Simulation summary

r2SCAN+rVV10 predicts that rhombohedral ZnSiN2 in No. 160 (+1.6% biaxial (0001) strain at constant perpendicular cell length) has a computed direct gap E_g,dir of 0.873 eV.

GLLB-SC predicts that monoclinic ordered Mg0.75Cd0.25O in No. 8 (under an applied pressure of 6 GPa) has a computed direct gap E_g,dir of 3.653 eV.

HSE06 predicts that tetragonal ScSiGeNbO8 in No. 119 has a computed direct gap E_g,dir of 4.951 eV.

WC predicts that In5P4As in Cm has a computed direct gap E_g,dir of 0.240 eV.

HSE06@PBE gives hexagonal CdTe ((0001) in-plane biaxial strain of +3%) a computed direct gap E_g,dir of 1.090 eV. Experiment gives CdTe (P63mc) a band gap of 1.47 eV (film, UV-Vis absorption).

HSE06 gives InAs (uniaxial [111] strain of +1.5%, laterally clamped) a computed direct gap E_g,dir of 0.272 eV. Measurements on unstrained InAs (F-43m) find a band gap of 0.35 eV (298 K).

HSE06 predicts that tetragonal NaAgSe in No. 129 ((001) in-plane biaxial strain of -0.75%) has a computed direct gap E_g,dir of 1.085 eV.

HSE06 gives Sc2Al3BN6 in P3m1 a computed direct gap E_g,dir of 3.438 eV.

HSE06@PBE predicts that tetragonal Mg2SnSiN4 in No. 82 ((001) in-plane biaxial strain of +3%) has a computed direct gap E_g,dir of 3.542 eV.

HSE06@PBE gives orthorhombic PbCd2SeTe2 in No. 44 (under an applied pressure of 2 GPa) a computed direct gap E_g,dir of 1.666 eV.

LDA gives InAl3O6 in Cm a computed direct gap E_g,dir of 1.717 eV.

HSE06 predicts that rhombohedral ScLaO3 in No. 161 has a computed direct gap E_g,dir of 6.000 eV. Measurements on ScLaO3 (Pnma) find a band gap of 6.0 eV (onset of optical conductivity).

GW (G0W0@PBE) gives rhombohedral ordered Ge0.25Si0.75 in No. 160 a computed direct gap E_g,dir of 1.781 eV.

r2SCANh gives tetragonal NaMnAs in No. 129 (sheared by +6.75% between the [110] and [001] axes) a computed direct gap E_g,dir of 1.909 eV and a maximum local spin moment of 4.119 μB. Measurements on unstrained NaMnAs (tetragonal Cu2Sb-type, P4/nmm) find an ordered moment of 4 μB (powder, for Mn, neutron diffraction).

HSE03 predicts that trigonal SnWS3Se in No. 156 has a computed direct gap E_g,dir of 1.425 eV.

HSE06@PBE gives Ga4Cl7 in R-3m a computed direct gap E_g,dir of 4.076 eV.